## Mo12NiSi3 (Pmmm)
r²SCAN results
B_0: 265 GPa

## CrB-type SrSi (Cmcm)
r2SCAN+rVV10 results
B_0: 48 GPa

## Fe4RhAl2 (R-3m)
r²SCAN results
B_0: 155 GPa

## bismuth triselenide (R-3m)
LDA results
B_0: 44 GPa
measured: bulk modulus = 53 GPa (rhombohedral tetradymite, 300 K, high-pressure powder XRD)

## Sc2InSe (P63/mmc)
r²SCAN results
B_0: 74 GPa

## Mg5Rh2 (P63/mmc)
r²SCAN results
B_0: 77 GPa

## In3PTe3 (Pmn21)
r2SCAN+rVV10 results
B_0: 35 GPa

## Ba4InSbO8 (Cmmm)
PBEsol results
B_0: 105 GPa